First-principles data

At the the learned potential PET-MAD, at its own relaxed structure and not DFT's level, PaRhAsN (P4/nmm) shows a volume in a learned potential, at its own relaxed structure of 16.00 Å³ per atom, a formation energy in a learned potential, at its own relaxed structures of -1.481 eV per atom and an energy above rivals in a learned potential, at its own relaxed structures of 19 meV per atom. At the the learned potential PET-OMATPES, at its own relaxed structure and not DFT's level, W2Co2SiB (Cmcm) shows a volume in a learned potential, at its own relaxed structure of 11.14 Å³ per atom, a formation energy in a learned potential, at its own relaxed structures of -0.183 eV per atom and an energy above rivals in a learned potential, at its own relaxed structures of 182 meV per atom. At the the learned potential PET-OMATPES, at its own relaxed structure and not DFT's level, CsFeO<sub>2</sub> (No. 122) shows a volume in a learned potential, at its own relaxed structure of 18.68 Å³ per atom, a formation energy in a learned potential, at its own relaxed structures of -1.671 eV per atom and an energy above rivals in a learned potential, at its own relaxed structures of -112 meV per atom. At the the learned potential PET-OMATPES, at its own relaxed structure and not DFT's level, EuBO3 (P21) shows a volume in a learned potential, at its own relaxed structure of 11.05 Å³ per atom, a formation energy in a learned potential, at its own relaxed structures of -2.953 eV per atom and an energy above rivals in a learned potential, at its own relaxed structures of 83 meV per atom. Experimentally, EuBO3 (P-1) has a volume of 11.64 Å³/atom (diffraction). According to the learned potential PET-MAD, at its own relaxed structure and not DFT's, Hf2NSe2 (P-3m1) has a volume in a learned potential, at its own relaxed structure of 19.50 Å³ per atom, a formation energy in a learned potential, at its own relaxed structures of -1.554 eV per atom and an energy above rivals in a learned potential, at its own relaxed structures of 127 meV per atom. According to the learned potential PET-OMATPES, at its own relaxed structure and not DFT's, AsLiV (No. 129) has a volume in a learned potential, at its own relaxed structure of 15.54 Å³ per atom, a formation energy in a learned potential, at its own relaxed structures of -0.683 eV per atom and an energy above rivals in a learned potential, at its own relaxed structures of 18 meV per atom. According to the learned potential PET-MAD, at its own relaxed structure and not DFT's, MgRhGe (P4/nmm) has a volume in a learned potential, at its own relaxed structure of 16.92 Å³ per atom, a formation energy in a learned potential, at its own relaxed structures of -0.600 eV per atom and an energy above rivals in a learned potential, at its own relaxed structures of 9 meV per atom. At the the learned potential PET-OMATPES, at its own relaxed structure and not DFT's level, InMnPb (No. 129) shows a volume in a learned potential, at its own relaxed structure of 24.13 Å³ per atom, a formation energy in a learned potential, at its own relaxed structures of -0.021 eV per atom and an energy above rivals in a learned potential, at its own relaxed structures of 55 meV per atom. At the the learned potential PET-OMATPES, at its own relaxed structure and not DFT's level, CrF<sub>4</sub>Sr (No. 148) shows a volume in a learned potential, at its own relaxed structure of 17.04 Å³ per atom, a formation energy in a learned potential, at its own relaxed structures of -3.422 eV per atom and an energy above rivals in a learned potential, at its own relaxed structures of 121 meV per atom. Experimentally, CrF4Sr (I4/mcm) has a volume of 14.64 Å³/atom (diffraction). According to the learned potential PET-OMATPES, at its own relaxed structure and not DFT's, Li<sub>2</sub>N<sub>3</sub>Ni<sub>2</sub>Sr<sub>2</sub> (No. 139) has a volume in a learned potential, at its own relaxed structure of 16.19 Å³ per atom, a formation energy in a learned potential, at its own relaxed structures of -0.559 eV per atom and an energy above rivals in a learned potential, at its own relaxed structures of 22 meV per atom. According to the learned potential PET-OMATPES, at its own relaxed structure and not DFT's, Ba2Mn2NiSb4 (P4mm) has a volume in a learned potential, at its own relaxed structure of 27.68 Å³ per atom, a formation energy in a learned potential, at its own relaxed structures of -0.729 eV per atom and an energy above rivals in a learned potential, at its own relaxed structures of 62 meV per atom. According to the learned potential PET-OMat, at its own relaxed structure and not DFT's, Tm5CuSb2 (I4/mcm) has a volume in a learned potential, at its own relaxed structure of 25.56 Å³ per atom, a formation energy in a learned potential, at its own relaxed structures of -0.592 eV per atom and an energy above rivals in a learned potential, at its own relaxed structures of 48 meV per atom. At the the learned potential PET-MAD, at its own relaxed structure and not DFT's level, Li<sub>2</sub>Rh<sub>2</sub>Sn (No. 166) shows a volume in a learned potential, at its own relaxed structure of 14.58 Å³ per atom, a formation energy in a learned potential, at its own relaxed structures of -0.375 eV per atom and an energy above rivals in a learned potential, at its own relaxed structures of 107 meV per atom. According to the learned potential PET-OMat, at its own relaxed structure and not DFT's, As<sub>5</sub>Cu<sub>4</sub>Nd<sub>2</sub>Zn<sub>2</sub> (No. 166) has a volume in a learned potential, at its own relaxed structure of 20.31 Å³ per atom, a formation energy in a learned potential, at its own relaxed structures of -0.475 eV per atom and an energy above rivals in a learned potential, at its own relaxed structures of 71 meV per atom. At the the learned potential PET-MAD, at its own relaxed structure and not DFT's level, C<sub>3</sub>Ta<sub>2</sub>Y (No. 164) shows a volume in a learned potential, at its own relaxed structure of 12.45 Å³ per atom, a formation energy in a learned potential, at its own relaxed structures of -0.626 eV per atom and an energy above rivals in a learned potential, at its own relaxed structures of 4 meV per atom. According to the learned potential PET-MAD, at its own relaxed structure and not DFT's, BaF<sub>7</sub>Nb (No. 38) has a volume in a learned potential, at its own relaxed structure of 14.37 Å³ per atom, a formation energy in a learned potential, at its own relaxed structures of -3.725 eV per atom and an energy above rivals in a learned potential, at its own relaxed structures of 37 meV per atom.